Computed values

At the SevenNet-l3i5 (machine-learned potential) level, a neutral missing potassium atom (v<sub>K</sub>) in orthorhombic YKOS (space group Pmm2) (vs. pure elements, 32 atoms/cell) shows an energy of formation of 2.2 eV.

According to PBE+D3(BJ), a tellurium atom occupying a bromine lattice site (Te<sub>Br</sub>) in cubic Li<sub>4</sub>Br<sub>3</sub>Cl (space group Pm-3m) (1 out of 12) has a calculated max. energy gap near E<sub>F</sub> of 3.453 eV and a calculated occupied-unoccupied gap of 0.355 eV.

At the GGA-PBEsol level, trigonal Al<sub>4</sub>In<sub>2</sub>As<sub>3</sub>P<sub>3</sub> (space group P3m1) shows a m<sub>h</sub>* (harmonic average over directions) of 0.237 m_0 and a mixing energy relative to InAl<sub>2</sub>As<sub>3</sub> and InAl<sub>2</sub>P<sub>3</sub> in the P3m1 structure of 13.64 meV per atom.

At the PBE+D3(BJ) level, a lead atom occupying an indium lattice site (Pb<sub>In</sub>) in trigonal Ga<sub>3</sub>InSe<sub>3</sub>S (space group P3m1) ((0001) biaxial strain ε<sub>∥</sub> = +2% (ordered-cell indexing), 1 of 4 sublattice sites) (remark: doubtful: the moment doesn't fit the electron count, so bands are partly filled on this k-mesh) shows a net μ<sub>spin</sub> per cell of 0.667 μ_B and a largest atomic spin magnetic moment of 0.099 μ_B.

At the revPBE level, the tetragonal Al<sub>2</sub>NiTa(100) surface (space group I-4m2) (film thickness 3.8 Å) shows a work function φ of 3.7 eV.

According to GGA-PBE, the orthorhombic MoHfSi(001) surface (space group Pnma) (film thickness 8.1 Å) has a surface energy σ of 2.4 J m-2.

At the GGA-PBE level, the trigonal AlGaInP<sub>3</sub>(11-20) surface (space group P3m1) (film thickness 8.0 Å) shows a mean nearest-neighbour (NN) spacing of 2.387 Å, a separation of the film's two opposite outermost atomic planes of 6.835 Å and a shortest interatomic distance d<sub>min</sub> of 2.336 Å.

According to GGA-PBE, In3PAsSb (space group Cm) has a volume per atom of 30 Å³ per atom.

At the r²SCAN+D3(BJ) level, a neutral missing phosphorus atom (v<sub>P</sub>) in chalcopyrite magnesium germanium phosphide (vs. pure elements, 32 atoms/cell) (remark: doubtful: it includes the strain energy of another functional's geometry) shows an energy of formation of 2.6 eV.

According to SevenNet-0 (machine-learned potential), the hexagonal calcium digermanide(10-10) surface (space group P6<sub>3</sub>mc) (film thickness 10.4 Å) has a surface energy σ of 0.6 J m-2.

According to GGA-PBEsol, the cubic FeAl(110) surface (space group Pm-3m) (film thickness 4.0 Å) has a net magnetization of 1.0 μB per atom.

According to r²SCAN+rVV10, the Cu3Ti-type SnCu<sub>3</sub>(100) surface (film thickness 4.3 Å) has a work function φ of 4.6 eV.

According to r²SCAN, the trigonal PbSbAsO<sub>6</sub>(11-20) surface (space group P312) (film thickness 10.4 Å) has an electron affinity of 4.7 eV.

At the GGA-PBEsol level, the rock-salt aluminum arsenide(001) surface (space group Fm-3m) (film thickness 7.9 Å) shows a D(E) averaged from about 0.2 eV below to about 0.2 eV above E<sub>F</sub> of 0.536 states/eV per atom.

At the r²SCAN level, the (001) surface of rock-salt LuBi (space group Fm-3m) (18.4 Å film) shows a work function φ of 4.0 eV.

According to GGA-PBEsol, a neutral arsenic-on-aluminum antisite defect (As<sub>Al</sub>) (site 6 of 6) in trigonal Al<sub>2</sub>AsSb (space group P3m1) (cell size N<sub>atoms</sub> = 48) has a calculated occupied-unoccupied gap of 0.000 eV.

At the LDA level, monoclinic Nb<sub>4</sub>CN<sub>3</sub> (space group Cm) shows a D(E) averaged from about 0.4 eV below to about 0.4 eV above E<sub>F</sub> of 0.357 states/eV per atom.

As measured, Ge2SSe (alloy, Pnma) has an ionisation energy of 5.6 eV (XPS). At the rev-vdW-DF2 level, a nanosheet of orthorhombic Ge<sub>2</sub>SSe (space group Pmc2<sub>1</sub>) (1-layer slab) shows an ionization potential (IP) of 4.9 eV.

At the GGA-PBEsol level, a bismuth atom occupying a titanium lattice site (Bi<sub>Ti</sub>) in monoclinic hafnium titanate (space group P2/c) (with 25% bismuth) shows a net μ<sub>spin</sub> per cell of 1 μ_B and a largest atomic spin magnetic moment of 0.125 μ_B.

At the MACE-MPA-0 (machine-learned potential) level, cubic Sn<sub>4</sub>Co<sub>8</sub>V<sub>3</sub>Ti (space group Pm-3m) shows an arithmetic mean of the Voigt and Reuss shear moduli of 26.82 GPa, a Young's modulus (Voigt–Reuss–Hill average) of 76.62 GPa, a maximum zone-centre phonon frequency ω<sub>max</sub> of the modelled cell of 241.8 cm-1, a mixing energy relative to VCo<sub>2</sub>Sn and TiCo<sub>2</sub>Sn in the Fm-3m structure of 0.593 meV per atom and a VRH Poisson's ratio of 0.428.

According to PBE+U, the neutral hydrogen interstitial (H<sub>i</sub>) in hexagonal Fe<sub>2</sub>Se<sub>3</sub>O<sub>9</sub> (space group P6<sub>3</sub>/m) (cell size N<sub>atoms</sub> = 28) (remark: not the ground state) has a net μ<sub>spin</sub> per cell of 19 μ_B and a largest atomic spin magnetic moment of 4.195 μ_B.

At the AM05 level, cubic KCsSe (space group F-43m) (remark: doubtful: it includes the strain energy of another functional's geometry) shows an E<sub>form</sub> of -1.0 eV atom⁻¹.

According to GGA-PBE, the monoclinic Pt<sub>2</sub>GeSi(010) surface (space group P2<sub>1</sub>/m) (film thickness 3.7 Å) has a surface energy σ of 0.9 J m-2.

According to PET-OMat-S (machine-learned potential), monoclinic Al<sub>6</sub>PSb<sub>2</sub>As<sub>3</sub> (space group Pm) has an incompressibility of 62 GPa.